Simulation summary

With r2SCAN+rVV10, we obtain for B6Ni5Pt (space group Cm) a V/N of 9.1 Å3/atom. Calculations on Cu4HfLi (space group F-43m) with BLYP yield a V/N of 14.5 Å3/atom. With GAM, we obtain for ordered Ge0.5Si2.5N4 (space group F-43m) (uniaxial strain ∥ [111]: -0.8%) a V/N of 8.5 Å3/atom. With PBEsol, we obtain for AgEuFSe (space group P4/nmm) (uniaxial strain ∥ [110]: +3%) a V/N of 19.0 Å3/atom. Measurements on unstrained AgEuFSe (P4/nmm) find a volume of 19.89 Å³/atom (293 K, diffraction). Calculations on HfSi6TaV (space group P2) with BEEF-vdW yield a V/N of 14.5 Å3/atom. With BEEF-vdW, we obtain for NScSnTi (space group P-6m2) a V/N of 15.8 Å3/atom. Calculations on Cs2Ag2Si3C (space group Pmm2) with r²SCAN yield a V/N of 44.6 Å3/atom. With PBEsol, we obtain for Ge3SnO8 (space group C2/m) a V/N of 10.1 Å3/atom. Calculations on ordered Sr0.75Ca0.25Cl2 (space group I4/mmm) with SOGGA yield a V/N of 26.6 Å3/atom. With PET-OMat-S+D3(BJ) (machine-learned potential), we obtain for AlN3Y2 (space group Immm) a V/N of 12.5 Å3/atom. Calculations on Ba2CdH6 (space group Fm-3m) with LDA yield a V/N of 13.9 Å3/atom. With r²SCAN, we obtain for HgTe (space group F-43m) (at 4 gigapascals) a V/N of 32.8 Å3/atom. In experiments on HgTe (F-43m) at ambient pressure, the volume is 33.70 Å³/atom (diffraction). With HSE06, we obtain for Cd2Hg2SSe2Te (space group C2) a V/N of 29.7 Å3/atom. Calculations on CoPt2 (space group Immm) with HSE12s yield a V/N of 14.7 Å3/atom. Calculations on chalcopyrite AgGaSe2 (space group I-42d) with HSE06 yield a V/N of 25.1 Å3/atom. Experimentally, it has a volume of 24.26 Å³/atom (diffraction). Calculations on F3Li (space group R-3m) with PET-MAD-S 1.6 (machine-learned potential) yield a V/N of 10.9 Å3/atom.